MoF3 (space group R-3c) was studied in PBE0 (remark: not the ground state), where its lowest optical phonon at the zone centre (negative if imaginary) equals 104.8 cm⁻¹.
PbSiO3 (space group Pm-3m) (-3% biaxial strain in the (001) plane) was studied in DFT-r2SCAN, where its density equals 9.411 g/cm³, its mean distance to the nearest neighbour equals 1.975 Å, its shortest distance from Si to its first shell of neighbours equals 1.799 Å, its longest distance from Si to its first shell of neighbours equals 1.930 Å and its strain normal to the (001) plane equals 4.013 %. Experimentally, unstrained PbSiO3 (alamosite, P2/c) has a density of 6.5 g/cm³.
NbMoSe3Te (space group P3m1) was studied in rVV10, where its bulk modulus equals 46 GPa.
ReRh2 (space group Cmcm) (pressure: 7.5 GPa) was studied in DFT-r2SCAN, where its longest distance from Rh to its first shell of neighbours equals 2.743 Å and its change in volume equals -2.111 %.
Within DFT-PBEsol, Sr3Ca3SiS8 (space group R-3m) is found to have a volume of 25 Å³/atom.
Within LC-ωPBE, Pb5SnS4Se2 (space group P-3m1) (+2.4% biaxial strain parallel to (11-20)) is found to have a volume of 28 Å³/atom.
Within vdW-DF3-opt2, HfTa3Rh4 (space group Cm) is found to have a calculated band gap of 0.0 eV.
Cu2ZnI4 (space group I-42m) (uniaxial [100] strain of +2%) was studied in DFT-HSE06, where its calculated band gap equals 3.1 eV. Measurements on Cu2ZnI4 (I-42m) find a band gap of 3.1 eV (film, optical absorption).
Within PBEsol+SOC, Rb2CaCdAs2 (space group P-4m2) is found to have a hole mass (harmonic mean over directions) of 0.681 m_e.
FrScS2 (space group P63/mmc) was studied in DFT-HSE06, where its elastic constant C13 equals 24.60 GPa, its elastic constant C33 equals 106.6 GPa, its elastic constant C44 equals 25.83 GPa, its Poisson's ratio (Hill average) equals 0.249, its longitudinal speed of sound in a polycrystal equals 4.141 km/s and its transverse speed of sound in a polycrystal equals 2.394 km/s.
Within r2SCANh, MgGa2SnN4 (space group I-42m) is found to have a calculated smallest direct gap of 2.307 eV.
FrAgF5 (space group C2/m) was studied in DFT-r2SCAN, where its energy of formation equals -1.7 eV/atom.